First-principles data

NbReSe2Te2 (P3m1) by rVV10 (remark: doubtful: two programs disagree under rVV10) => net magnetization 0.0 μB/atom
PdNiF6 (R-3), +2.25% shear strain between [0001] and [11-20] by r2SCANh => net magnetization 0.2 μB/atom; vs lab value: unstrained PdNiF6 (LiSbF6 type, R-3): saturation moment per atom = 0.177 μB (4.2 K, magnetization vs 1/H)
GdTaO4 (P2/c), -1% biaxial strain in the (001) plane by rev-vdW-DF2+U => net magnetization 1.2 μB/atom; vs lab value: unstrained GdTaO4 (C2/c): saturation moment per atom = 1.147 μB (powder, saturating magnetisation at 2 K and 9 T)
EuAgSeF (P4/nmm), +2% uniaxial strain along [110] by PBEsol => net magnetization 1.7 μB/atom
NaRhF6 (R-3), -2.4% biaxial strain in the (0001) plane, other dimensions held by r2SCAN+D3(BJ) => net magnetization 0.2 μB/atom
CoCu8 (I4/mmm), on the lattice of CoNi8 by HSE06 => net magnetization 0.2 μB/atom
B2 CoHf (Pm-3m) by PBEsol => net magnetization 0.3 μB/atom
CoW (Pm-3m) by HLE17 (remark: not the ground state) => net magnetization 1.2 μB/atom
K2AuCoO4 (Pm) by HLE17 => net magnetization 0.0 μB/atom
TaCrSiC3 (P3m1) by PBEsol => net magnetization 0.2 μB/atom
BaSr5Ni2O8 (C2) by SOGGA => net magnetization 0.2 μB/atom
MnNbPt2 (P4/mmm) by PBEsol => net magnetization 0.5 μB/atom
monoclinic NiWO4, +1.5% biaxial strain in the (010) plane by SCAN+rVV10 (remark: not the ground state) => net magnetization 0.3 μB/atom
MnRuP4 (P2/m) by TM => net magnetization 0.2 μB/atom
NaAgFeBr4 (P2/m) by LAK => net magnetization 0.6 μB/atom
CsCl-type CoSi (Pm-3m), +1% uniaxial strain along [001] by MS0 => net magnetization 0.5 μB/atom